Computed values

The (10-10) surface of SrLa4Ti4O15 (P3c1) was studied in DFT-r2SCAN, where its γ_surf equals 1.32 J/m^2.

SrPt2Ge2 (P4/nmm, No. 129) was studied in r²SCAN+rVV10, where its mean atomic volume equals 19.4 A^3/atom.

Within r²SCAN, of the electrons alone, at long wavelengths, Ba2TaSbO6 (R3, No. 146) is found to have a n of 2.155 and a birefringence of 0.110.

Within r²SCAN+rVV10, averaged at 300 K, AgGaTeSe (Pna21) is found to have an average hole effective mass of 0.46 m_0.

Measurements on HgGa2S4 (I-4) find a volume of 22.21 Å³/atom (diffraction). defect chalcopyrite mercury gallium sulfide was studied in DFT-r2SCAN, where its mean atomic volume equals 22.9 A^3/atom.

HgP2Br2 (P2_1, No. 4) was studied in r²SCAN+rVV10, where its net spin moment equals 0.00 μ_B/atom.

Within an optimally tuned hybrid (PBE-based), Ca2InS2Br3 (C2/m, No. 12) is found to have a tuned short-range exact-exchange mixing parameter of 28.9 % and a spread of the WF selected for tuning of 2.05 Å².

SmAl3(BO3)4 (R32, No. 155) was studied in DFT-r2SCAN (remark: 4f moments left out), where its net spin moment equals 0.00 μ_B/atom.